crystal & symmetry & case & method & result & experimental value \\
\hline
rhombohedral lanthanum oxyfluoride & - & - & BLYP & volume 16.8 Å³ per atom & volume 15.96 Å³/atom (diffraction) \\
monoclinic PtTi3GeSi3 & Pm, No. 6 & same cell size and shape as PtNi3GeSi3 & PBE & calculated band gap 0.00 eV & - \\